Computed values

## MgZnO2 (Cm)
HSE06@PBE results
theoretical smallest direct gap: 3.875 eV
experimental value: MgZnO2 (alloy, P63mc): band gap = 4.5 eV (film)

## InAuBr4 (C2/m)
GW (G0W0 from PBE) results
theoretical smallest direct gap: 1.690 eV

## SnCdO2 (P4mm)
r2SCAN+D3(BJ) results
theoretical smallest direct gap: 1.243 eV

## Ge3N4 (I-43d)
HSE06@PBE results
theoretical smallest direct gap: 3.390 eV

## Ba2ZrTiO6 (Imm2), on the lattice of Pb2ZrTiO6
HSEsol results
theoretical smallest direct gap: 3.697 eV

## TiSnSr2O6 (Amm2)
LDA results
theoretical smallest direct gap: 2.779 eV

## GeTe, ultrathin sheet
rSCAN results
theoretical smallest direct gap: 1.021 eV

## TaBiPb2O6 (Amm2)
HSE06@PBE results
theoretical smallest direct gap: 2.862 eV

## ordered Hf0.5Zr0.5O2 (Cmmm)
GW (G0W0 from LDA) results
theoretical smallest direct gap: 5.439 eV

## Ta2O5 (Cmmm), -3% uniaxial strain along [100]
PW91 results
theoretical smallest direct gap: 2.831 eV
experimental value: unstrained Ta2O5 (Amm2): band gap = 4.0 eV (powder, diffuse reflectance)

## YH2F (P4/mmm), under an applied pressure of 1.5 GPa
r²SCAN results
theoretical smallest direct gap: 2.924 eV

## AlScLa2S6 (P4/mmm)
PBEsol results
theoretical smallest direct gap: 1.101 eV

## CO2 (C2/c)
HSE06@PBE results
theoretical smallest direct gap: 9.447 eV

## KI (Pm-3m), (110) in-plane biaxial strain of +1.6%
HSE06@PBE results
theoretical smallest direct gap: 4.617 eV
experimental value: unstrained KI (Fm-3m): band gap = 6.1 eV

## marcasite FeTe2 (Pnnm)
PBE results
remark: doubtful: the gap is so narrow that the bands may be crossed or inverted
theoretical smallest direct gap: 0.655 eV

## Ga2AlP3 (I-4m2), (001) in-plane biaxial strain of +1%
GW (G0W0 from PBE) results
theoretical smallest direct gap: 2.295 eV